At the AM05 level, MnBi (P63/mmc) shows an electronic density of states near the Fermi level (within about 0.2 eV) of 0.532 states/eV per atom, a ⟨v$_{F}$⟩ of 5.191 10⁵ m/s, a spin polarization around the Fermi energy of -0.09 % and a largest local magnetic moment (spin contribution) of 3.383 μ_B. When it is measured, the ordered moment is 3.9 μB (single crystal, for Mn, 5 K, single-crystal neutron diffraction).